Simulation summary

crystal  symmetry  case  theory  theoretical largest gap near E_F [eV]  theoretical energy gap between occupied and unoccupied states [eV]  experiment
chalcopyrite copper indium disulfide  -  thallium substituting for indium, on 1 of 8 sublattice sites  r2SCANh  0.775  0.775  undoped CuInS2 (chalcopyrite, I-42d): band gap 1.55 eV (single crystal, 4.2 K, photoluminescence)
SnHfSe4  P-3m1  bromine substituting for selenium (next to 3 Sn), on 1 of 16 sublattice sites  r2SCAN+D3(BJ)  0.585  0.000  -